Simulation summary

In experiments on BaTe (phase not stated) at ambient pressure, the density is 5.13 g/cm³ (cubic). With r2SCAN, we obtain for BaTe (Pm-3m) (at 3 GPa) an a-axis length of 4.138 angstrom, a calculated density of 6.210 g/cm³, a mean nearest-neighbour (NN) spacing of 3.583 angstrom, a shortest Te–neighbor distance in the first coordination shell of 3.583 angstrom, a largest Te–ligand distance in the first coordination shell of 3.583 angstrom and a relative change in volume ΔV/V0 of -7.172 %.

Calculations on Mg₂TaN₃ (C2/m) with r2SCAN yield a volume of 10 A^3/atom.

Calculations on MgCu₂Zn (Fm3̄m) with LDA yield an incompressibility of 117 GPa.

In experiments on unstrained W (Pm-3n), the volume is 16.42 Å³/atom (diffraction). Calculations on β-W (-2.4% biaxial strain in the (110) plane) with GFN1-xTB (tight binding) yield a volume of 17 A^3/atom.

With PBEsol, we obtain for HfPdCuIn (Imm2) a N(E) within ~0.4 eV of EF of 0.399 states/eV per atom.

With r2SCAN, we obtain for MnAgGa (P6₃/mmc) a calculated bandgap of 0.0 eV.

With PBEsol, we obtain for ScIr₂In (P4/mmm) a N(E) within ~0.2 eV of EF of 0.191 states/eV per atom, an average Fermi velocity of 5.711 10⁵ m/s, a ħω_p (directional average) of 3.351 eV, an ab-plane unscreened plasma frequency of 3.042 eV, an ωp ∥ c of 3.896 eV and a direction-averaged ρλ of 28.02 10⁻¹⁶ Ω m².

Calculations on Ca₄In (I4/m) with PBEsol yield a Hill-averaged shear modulus GH of 8.82 GPa, an E_VRH of 23.43 GPa, a stiffness matrix element C11 of 31.95 GPa, a stiffness matrix element C12 of 16.58 GPa, a stiffness matrix element C13 of 16.99 GPa and a stiffness matrix element C33 of 41.46 GPa.

Calculations on HfSc₃Ga₄Sb₄ (I4mm) (on the lattice of HfTi3Ga4Sb4) with vdW-DF-cx yield a N(E) within ~0.4 eV of EF of 0.539 states/eV per atom.

With PBEsol, we obtain for Cs₄TlI₄Cl (I4) (remark: doubtful) a CBM effective mass of 1.35 m0.

Calculations on Sc₃Bi₂ (R3̄m) with LDA yield a calculated bandgap of 0.0 eV.

With r2SCAN, we obtain for Ga₂Al₃N₅ (R3m) (-1.2% biaxial strain in the (0001) plane) (remark: without LO-TO splitting) an ω_max(Γ) of 865 cm^-1.

Calculations on HfMoC (Fmmm) with r2SCAN yield a calculated bandgap of 0.0 eV.

Calculations on SrLuAgSe3 (Cmcm) with PET-OMAD-S (machine-learned potential) yield a volume of 24 A^3/atom.

Calculations on Rb₂AuCuSe₂ (C2/m) (-1% uniaxial strain along [100]) with r2SCAN yield a lowest q = 0 optical phonon frequency ν_opt (minus sign if imaginary) of 23.99 cm^-1, a direction-averaged optical dielectric constant of 4.441 and a n∞ (orientational average) of 2.107.

With r2SCAN+D3(BJ), we obtain for chalcopyrite ZnGeAs₂ (+3.6% biaxial strain in the (110) plane, other dimensions held) a strain energy of 29.43 meV/atom and a ⟨σ∥⟩ (tension positive) of 5.440 GPa.

Calculations on MgPd₅ (Cmmm) with PBEsol yield a Debye temperature (elastic) of 326.0 K.

Calculations on Au (Fm-3m) (+3% biaxial strain in the (111) plane) with LDA (remark: doubtful) yield a strain energy of 13.27 meV/atom.

With GFN1-xTB (tight binding), we obtain for B5N3PAs (Imm2) (+4.5% biaxial strain in the (100) plane) a volume of 9 A^3/atom.

Calculations on ZnGeO₃ (Amm2) with MACE-MPA-0 (machine-learned potential) yield a lowest q = 0 optical phonon frequency ν_opt (minus sign if imaginary) of 62.34 cm^-1.

Calculations on Ti₄N (Pm3̄m) with PET-MAD-S 1.6 (machine-learned potential) yield a volume of 14 A^3/atom.

With r2SCAN, we obtain for Ca2Ni3As (R-3m) a volume of 16 A^3/atom.

Calculations on Lu₂PtAl₃ (R3̄m) with PBEsol yield a volume of 18 A^3/atom.

Calculations on RbPS₃ (Immm) with r2SCAN yield a heat of formation of -0.8 eV atom⁻¹.

Calculations on K2GaH5 (P4/mmm) with PBEsol yield a hole conductivity effective mass (directional harmonic mean) of 0.661 m0, a Hill-averaged shear modulus GH of 15.28 GPa, an E_VRH of 37.03 GPa, a stiffness matrix element C11 of 42.89 GPa and a stiffness matrix element C12 of 1.29 GPa.

With PET-OMat-S (machine-learned potential), we obtain for Y₂Ir₂Cu (Immm) a volume of 20 A^3/atom.

As measured, Ag3AuSe2 (I4132) has a formation enthalpy of -77 kJ/mol (at 298 K, by galvanic cell measurements). With PET-OMAD-S+D3(BJ) (machine-learned potential), we obtain for Ag₃AuSe₂ (R32) a heat of formation of 0.2 eV atom⁻¹.

With HSE06, we obtain for La4N3 (Pm-3m) a calculated bandgap of 0.0 eV.

With PBEsol, we obtain for Rb2PdF3Cl (Amm2) a volume of 22 A^3/atom.

Calculations on TlBiTe₂ (R3m) with HISS yield a lowest q = 0 optical phonon frequency ν_opt (minus sign if imaginary) of 37.53 cm^-1.

With r2SCAN, we obtain for CaMgScAg3 (I4/mmm) a N(E) within ~0.4 eV of EF of 0.544 states/eV per atom, a frequency of the highest optical mode at Γ in the computed cell of 220.3 cm^-1 and an excess enthalpy over a mechanical mixture of P4/mmm Ca₂ScAg₃ and P4/mmm Mg₂ScAg₃ of 13.57 meV/atom.

With PBEsol, we obtain for In₄Sb₃P (Cm) (+2% uniaxial strain along [001]) a volume of 32 A^3/atom.